SrGeTeS<sub>6</sub> in P312, (11-20)-oriented surface, film thickness 6.3 Å / PBEsol (remark: doubtful: the cells may differ in a second way, such as a distortion that only some of them made, so their differences needn't come from the stated change) / ionization potential: 6.42 eV
K<sub>2</sub>PtH<sub>4</sub> in I4/mmm, (100)-oriented surface, film thickness 5.7 Å / LDA / ionization potential: 4.82 eV
SiGe<sub>5</sub>C<sub>6</sub> in P31m, (10-10)-oriented surface, film thickness 14.3 Å / HSE06 / ionization potential: 4.83 eV
InGaAlAs<sub>3</sub> in Imm2, (100)-oriented surface, film thickness 6.2 Å / LDA / ionization potential: 5.10 eV
α-germanium selenide, two-dimensional crystal, number of layers: 2 / PBE0@PBE / ionization potential: 5.13 eV [experiment: GeSe (orthorhombic layered, Pnma): ionisation energy 5.48 eV (XPS)]
ordered HfSe<sub>0.25</sub>S<sub>1.75</sub>, two-dimensional crystal / HSE06 / ionization potential: 6.69 eV
HfSiTe<sub>4</sub> in Cmc2<sub>1</sub>, (110)-oriented surface, film thickness 3.8 Å / LAK / ionization potential: 5.24 eV
InGaAsSb in R3m, (11-20)-oriented surface, film thickness 4.4 Å / PBE / ionization potential: 4.99 eV
CdNiCl<sub>4</sub> in C2/m, two-dimensional crystal, 1-layer-thick film / LDA / ionization potential: 6.56 eV
3R-molybdenum diselenide, two-dimensional crystal, 1-layer-thick film / rev-vdW-DF2 / ionization potential: 5.54 eV
baddeleyite-type hafnium oxide, (010)-oriented surface, film thickness 7.8 Å / HSE06 / ionization potential: 4.68 eV
Sc<sub>2</sub>GaN<sub>3</sub> in I4/mmm, (001)-oriented surface, film thickness 19.7 Å / PBEsol / ionization potential: 3.53 eV
ordered Ga<sub>0.8</sub>Al<sub>0.2</sub>As in Cm, (11-20)-oriented surface, film thickness 8.1 Å / MS2 / ionization potential: 5.26 eV
cristobalite-like germanium diselenide in I-42d, (110)-oriented surface, film thickness 14.3 Å / PBE / ionization potential: 5.89 eV
Na<sub>2</sub>PdC<sub>2</sub> in P-3m1, (11-20)-oriented surface, film thickness 6.7 Å / PBE / ionization potential: 3.96 eV
rock-salt CsCl in Fm-3m, (001) surface, 10.4 Å film / PBEsol / ionization potential: 5.83 eV [experiment: CsCl (Pm-3m): ionisation energy 7.71 eV (photoelectric threshold)]